Simulation summary

PET-OMAD-S+D3(BJ) (machine-learned potential) gives AlIrOsZr [F-43m, No. 216] an average volume per atom of 15.0 Å³/atom.
LDA predicts that ZnCN<sub>2</sub> [I-4m2, No. 119] has an average volume per atom of 12.3 Å³/atom. Experimentally, ZnCN2 (I-42d) has a volume of 13.16 Å³/atom (293 K, diffraction).
GFN1-xTB (tight binding) predicts that MoSSe [Cm, No. 8] ((100) in-plane biaxial strain of +1.5%) (remark: doubtful: it relaxed to a cell whose proportions differ from the given one's by over 8%) has an average volume per atom of 19.3 Å³/atom.
MACE-MPA-0+D3(BJ) (machine-learned potential) predicts that La<sub>2</sub>Si<sub>2</sub>O<sub>7</sub> [C2/m, No. 12] has an average volume per atom of 14.7 Å³/atom. When La2Si2O7 (P-1) is measured, the volume is 13.17 Å³/atom (diffraction).
HISS predicts that ordered Pd<sub>4</sub>Sn<sub>0.5</sub>Ge<sub>0.5</sub> [C2/m, No. 12] has an average volume per atom of 16.6 Å³/atom.
HSEsol+SOC gives TaCa<sub>4</sub>SbN<sub>6</sub> [C2, No. 5] an average volume per atom of 15.3 Å³/atom.
PBEsol predicts that wurtzite BeS (at p = 4.5 GPa) has an average volume per atom of 13.6 Å³/atom.
HSE06 gives Cu<sub>3</sub>SbS<sub>4</sub> [P-43m, No. 215] an average volume per atom of 19.7 Å³/atom. As measured, Cu3SbS4 (I-42m) has a volume of 19.49 Å³/atom (diffraction).
MACE-MPA-0 (machine-learned potential) gives CsYIn2I4Br2 [P1] an average volume per atom of 49.9 Å³/atom.
r²SCAN gives Cd<sub>2</sub>SnTe<sub>3</sub> [Pmn2<sub>1</sub>, No. 31] an average volume per atom of 38.9 Å³/atom.
PBEsol gives InAgTe<sub>2</sub> [R-3m, No. 166] an average volume per atom of 26.0 Å³/atom. As measured, InAgTe2 (I-42d) has a volume of 33.02 Å³/atom (diffraction).
PET-MAD-S 1.6 (machine-learned potential) gives AlZnIrTi [F-43m, No. 216] an average volume per atom of 14.4 Å³/atom.